| crystal | space group | system | functional | remark | V/N [Å3/atom] | lab value |
|---|---|---|---|---|---|---|
| Ni3Cd3Te4 | Pm | -0.8% biaxial strain in the (010) plane | PET-OMat-S (machine-learned potential) | - | 24 | - |
| monoclinic SnSi$_{5}$Ge$_{5}$C | No. 6 | -2% uniaxial strain along [100] | GFN1-xTB (tight binding) | - | 21 | - |
| HfNbCN | R3m | -0.5% uniaxial strain along [0001] | PBE | - | 12 | - |
| ottemannite tin sesquisulfide | - | +1% biaxial strain in the (010) plane | rVV10 | - | 25 | unstrained Sn2S3 (Pnma): volume 23.34 Å³/atom (diffraction) |
| rhombohedral ScCu$_{3}$Se$_{3}$ | No. 148 | - | r²SCAN | - | 19 | - |
| orthorhombic Ge$_{3}$Si$_{5}$ | No. 38 | +1.5% biaxial strain in the (001) plane | Tersoff (force field) | - | 21 | - |
| rhombohedral Ta$_{6}$NbC$_{7}$ | No. 166 | at 6 GPa | MACE-MPA-0 (machine-learned potential) | - | 11 | - |
| Na3PS2Se2 | Fmm2 | - | PBEsol | - | 22 | - |
| half-Heusler LiInSn | F-43m | - | PBE | - | 27 | volume 24.80 Å³/atom (diffraction) |
| 2H-aluminum phosphide | - | - | LDA | - | 20 | - |
| monoclinic Sc$_{4}$GaAl$_{3}$N$_{8}$ | No. 6 | -2% uniaxial strain along [100] | PBEsol | - | 10 | - |
| orthorhombic HfGeTe$_{4}$ | No. 36 | -0.75% biaxial strain in the (010) plane | PBE+D3(BJ) | - | 28 | unstrained HfGeTe4 (Cmc21): volume 29.03 Å³/atom (290 K, diffraction) |
| monoclinic Au$_{3}$Ag$_{2}$In$_{2}$Bi$_{3}$ | No. 12 | - | PBEsol | - | 24 | - |
| SbVTe4 | P-6m2 | - | LDA | - | 26 | - |
| CoIr2Ni5Si8 | Pm | - | GFN1-xTB (tight binding) | - | 14 | - |
| tetragonal ZrSnTe | No. 129 | - | rev-vdW-DF2 | - | 25 | - |
| PdAuSn8 | C222 | -0.8% biaxial strain in the (010) plane | rSCAN | - | 25 | - |
| trigonal TiWC | No. 156 | +1% biaxial strain in the (10-10) plane | r²SCAN | - | 13 | - |
| trigonal In$_{3}$NPAs | No. 156 | - | PBE | - | 24 | - |
| SnGe | F-43m | - | GFN1-xTB (tight binding) | - | 28 | - |
| simple hexagonal tin | - | - | PET-OMAD-S (machine-learned potential) | - | 27 | Sn (I41/amd): volume 27.06 Å³/atom (298 K, diffraction) |
| rhombohedral Zn$_{2}$SeTe | No. 160 | - | PET-OMAD-S+D3(BJ) (machine-learned potential) | - | 24 | - |
| orthorhombic Th$_{2}$CeO$_{6}$ | No. 71 | -1.6% uniaxial strain along [001] | PBEsol | - | 14 | - |
| orthorhombic NiPdGe$_{2}$ | No. 31 | -1.5% biaxial strain in the (001) plane | r²SCAN | - | 15 | - |
| cubic CdZnIn$_{4}$O$_{8}$ | No. 216 | +1.5% uniaxial strain along [001] | MACE-MPA-0 (machine-learned potential) | - | 14 | - |
| tetragonal In$_{3}$P$_{2}$Sb | No. 119 | - | PBE | - | 29 | - |
| rhombohedral Al$_{2}$NP | No. 160 | +0.75% biaxial strain in the (0001) plane | PBE | - | 15 | - |
| ScBi2FeO6 | R3 | +1.5% uniaxial strain along [0001] | PBEsol | not the ground state | 13 | - |
| trigonal In$_{3}$GaAl$_{2}$N$_{6}$ | No. 156 | -1.2% biaxial strain in the (11-20) plane | PBEsol | - | 13 | - |
| Pb4C3Ge | P-43m | +1.5% uniaxial strain along [110] | PBE | - | 22 | - |
| cubic silver(I) oxide | No. 224 | - | r²SCAN | - | 18 | volume 17.98 Å³/atom (diffraction) |
| tetragonal Ti$_{3}$ZrO$_{8}$ | No. 115 | - | PBEsol | - | 10 | - |